At the PBEsol level, cubic Mn3Ga [Fm-3m] (spins alternating (110) planes) shows a total magnetic moment per atom of 0.00 μB/atom. Experiment gives Mn3Ga (cubic D0_3, Fm-3m) a saturation moment per atom of 0.133 μB (film, 300 K, on V-buffered MgO, possible atomic disorder). At the WC level, trigonal EuMg2Sb2 [P-3m1] (lattice fixed to that of CaMg2Sb2) shows a total magnetic moment per atom of 1.40 μB/atom. In the lab, unstrained EuMg2Sb2 (trigonal CaAl2Si2-type, P-3m1) shows a saturation moment per atom of 1.4 μB (single crystal, in a saturating field, 1.8 K, isothermal magnetization up to 5.5 T). At the PBEsol level, Li3In [I4/mmm] shows a crystal density of 3.145 g/cm3, an average nearest-neighbor distance of 2.922 angstrom, an a-axis length of 4.132 angstrom, a lattice constant c of 8.388 angstrom and an avg. NN distance at the In site (12 neighbors) of 2.937 angstrom. At the PBEsol level, monoclinic TaNbO5 [Cm] shows an a-axis length of 12.94 angstrom, a cell length b of 3.835 angstrom, a lattice constant c of 3.903 angstrom, a crystal density of 6.068 g/cm3, an average nearest-neighbor distance of 1.883 angstrom and a conventional unit cell angle β of 90.49 °. According to PBEsol, trigonal ordered Cd0.5Zn0.5S [P3m1] has an average volume per atom of 21.9 Å3/atom. At the LDA level, monoclinic Cu4InGa3O8 [C2/m] ((001)-plane biaxial strain: -0.8%) shows a total energy per atom referenced to zero strain of 1.338 meV atom⁻¹ and an average in-plane stress (σ_xx + σ_yy)/2 (tensile > 0) of -2.253 GPa. At the HSE06+SOC level, tetragonal cadmium monoxide [P4/nmm] (lattice fixed to that of SnO) shows a computed bandgap of 0.00 eV. Experimentally, unstrained CdO (Fm-3m) has an optical gap of 2.1 eV (mostly optical data, may exceed electronic gap). At the r²SCAN level, trigonal SrGeP2 [P3m1] shows an average v_F of 1.873 10⁵ m/s. According to LDA, an ultrathin sheet of LiGaSSe has a DOS within ~0.2 eV of E_F of 1.312 states/eV per atom. According to PBEsol, Sc2InN3 [P-3m1] (-2% biaxial strain in the (10-10) plane) has an average volume per atom of 11.3 Å3/atom. At the PBEsol level, rhombohedral Ca3Mn2O8 [R-3m] shows a computed bandgap of 0.79 eV. At the rigid-ion Morse (force field) level, LiNbO3-type ZnGeO3 [R3c] (+2% biaxial strain in the (0001) plane) shows a total energy per atom referenced to zero strain of 10.78 meV atom⁻¹ and an average in-plane stress (σ_xx + σ_yy)/2 (tensile > 0) of 8.880 GPa. At the PBEsol+U level, rhombohedral bismuth iron oxide (at 5 GPa) shows a maximum local spin moment of 4.029 Bohr magnetons. In experiments on BiFeO3 (perovskite, R3c) at ambient pressure, the ordered moment is 3.7 μB (for Fe, neutron diffraction). According to PBEsol, tetragonal PbZnSiSe4 [I-4] has an orientationally averaged effective hole mass (harmonic average) of 0.697 m0. According to SCAN, W2S3Se [P3m1] has a computed minimum direct energy gap of 1.416 eV. At the SevenNet-0 (machine-learned potential) level, orthorhombic HfNiGeSi [Pmn21] ((010)-plane biaxial strain: -2.4%) (remark: doubtful: it relaxed to a cell whose proportions differ from the given one's by over 8%) shows a total energy per atom referenced to zero strain of 8.101 meV atom⁻¹ and an average in-plane stress (σ_xx + σ_yy)/2 (tensile > 0) of -3.293 GPa. According to WC, trigonal ordered Hf0.2Ti0.8Se2 [P-3m1] has a DOS within ~0.4 eV of E_F of 0.292 states/eV per atom. At the rev-vdW-DF2 level, an ultrathin sheet of SnBi2Se4 shows an average nearest-neighbor distance of 2.880 angstrom, a distance between the outermost atomic planes of 10.87 angstrom, an a-axis length of 4.148 angstrom and an avg. NN distance at the Bi site (6 neighbors) of 2.980 angstrom. At the PBE level, beta-K2Hg3Ge2S8 (applied [001]–[010] shear of +2.25%) shows an average nearest-neighbor distance of 2.413 angstrom, a shortest bond length from Ge to its first coordination sphere of 2.188 angstrom and a largest Ge–ligand distance in the first coordination shell of 2.284 angstrom. According to PBEsol+D3(BJ), tetragonal Ca3Cu2O4Cl2 [I4/mmm] has a DOS within ~0.4 eV of E_F of 0.146 states/eV per atom. According to HSE06, 2H-AgCoO2 [P63/mmc] (+0.75% biaxial strain in the (0001) plane) (remark: doubtful: the step to a band edge, which was taken from another method's bands, may not hold here) has a computed bandgap of 2.62 eV. According to PBE, orthorhombic ScSbSe3 [Immm] has a crystal density of 5.242 g/cm3, an average nearest-neighbor distance of 2.743 angstrom, an a-axis length of 3.931 angstrom, a cell length b of 5.727 angstrom, a lattice constant c of 22.72 angstrom and an avg. NN distance at the Sc site (6 neighbors) of 2.793 angstrom. At the PBEsol level, cubic Na2LiAlH6 [Fm-3m] (+2% strain along [110], no Poisson relaxation) (remark: without LO-TO splitting) shows a highest phonon wavenumber at q = 0 (without LO–TO splitting) of 1626 cm^-1. At the MACE-MPA-0 (machine-learned potential) level, trigonal Pd3AgCoIn [P3m1] (remark: without LO-TO splitting) shows a highest phonon wavenumber at q = 0 (without LO–TO splitting) of 176 cm^-1.